First-principles data

## Al5P3As2 (Imm2)
PBE0+D4 results
computed lowest direct band-gap energy E_dir: 2.707 eV

## beta-Si3N4 (P63/m), +2% uniaxial strain parallel to [1-100]
DFT (PBE) results
cell volume per atom: 10.7 A^3/atom
measured: unstrained Si3N4 (P63/m): volume 10.40 Å³/atom (295 K, diffraction)

## HgK2SiSe4 (I-4)
PBE+D3(BJ)+U results
remark: doubtful
hole effective mass m_h* harmonically averaged over directions: 2.147 m_e

## Lu2Bi2AsCl (P3m1), at 1 GPa
LDA+SOC results
computed energy band gap: 0.00 eV

## Al2AsSb (P-4m2), -1% uniaxial strain along [100]
DFT (PBEsol) results
hole effective mass m_h* harmonically averaged over directions: 0.188 m_e
energy difference ΔE with respect to the unstrained lattice: 0.781 meV per atom
uniaxial normal stress (compression negative): -0.916 GPa

## WTiCAl (R3m)
PET-MAD-S 1.6 (machine-learned potential) results
bulk modulus B: 152 GPa

## AlB3N4 (Imm2), at 6 GPa
PBE+D3(BJ) results
remark: doubtful
hole effective mass m_h* harmonically averaged over directions: 1.172 m_e

## Mn2BiSbO6 (R3), nonmagnetic calculation
SCAN results
remark: doubtful: it includes the strain energy of another functional's geometry
total energy relative to the ferromagnetically initialized calculation: 1917 meV per Mn atom

## sodium silver chloride (NaAg3Cl4) (P-43m)
PET-OMat-S (machine-learned potential) results
cell volume per atom: 28.3 A^3/atom

## B2 TiAl (Pm-3m)
PBEsol+U results
computed energy band gap: 0.00 eV
measured: TiAl (phase not stated): band gap 0 eV (metallic, no gap)

## ordered Cd0.4Mg0.6S0.8Te0.2 (R3m)
PET-OMat-S (machine-learned potential) results
cell volume per atom: 26.1 A^3/atom

## VPd3 (Pm-3m)
SCAN results
remark: not the ground state
magnetization M: 0.35 μB per atom

## rutile SnO2, ε_biax = -2% in the (001) plane
SevenNet-l3i5 (machine-learned potential) results
energy difference ΔE with respect to the unstrained lattice: 8.575 meV per atom
half-trace of the in-plane stress tensor (compression negative): -5.577 GPa

## Mn2STe (Cm)
r2SCAN+rVV10 results
largest local magnetic moment (spin contribution): 4.498 Bohr magnetons

## ordered Sc0.6In0.4N (R-3m), ε_biax = +1.6% in the (0001) plane
DFT (PBEsol) results
remark: doubtful: the differences between the cells may be largely numerical noise or rounding
conduction-band effective mass: 0.38 m_e

## cubic Laves phase PbAu2, ε_biax = +2.4% in the (110) plane
SevenNet-0 (machine-learned potential) results
cell volume per atom: 22.6 A^3/atom
measured: unstrained PbAu2 (Fd-3m): volume 20.75 Å³/atom (diffraction)

## AgAsO2 (C2), +1.5% uniaxial strain parallel to [001]
DFT (PBEsol) results
energy difference ΔE with respect to the unstrained lattice: 0.456 meV per atom
uniaxial normal stress (compression negative): 0.734 GPa

## B2 PdMn (Pm-3m), -1% uniaxial strain parallel to [001]
DFT (PBEsol) results
density ρ: 9.401 g/cc
average distance from each atom to its closest neighbor: 2.646 Å
shortest bond length from Pd to its first coordination sphere: 2.646 Å
longest Pd–neighbour distance in the first coordination sphere: 2.646 Å
average lateral strain: 0.727 %

## ilmenite-type SnMnO3, ε_biax = -1.5% in the (0001) plane
DFT (PBE) results
magnetization M: 0.00 μB per atom

## ReWS2Se2, isolated sheet
PET-OMat-S (machine-learned potential) results
formation energy per atom: -0.48 eV per atom

## ScInO3 (R3c)
HSE06 hybrid DFT results
computed energy band gap: 4.45 eV

## NbVCN (P-6m2)
DFT (PBEsol) results
bulk modulus B: 264 GPa

## strontium tin zirconium oxide (SrSnZr2O6) (P4/mmm)
DFT (PBEsol) results
cell parameter a: 4.131 Å
c-axis lattice parameter: 8.268 Å
density ρ: 5.706 g/cc
average distance from each atom to its closest neighbor: 2.234 Å

## BaSb2O6 (P-31m), ε_biax = -1.2% in the (11-20) plane
HSE06@PBE results
computed lowest direct band-gap energy E_dir: 4.830 eV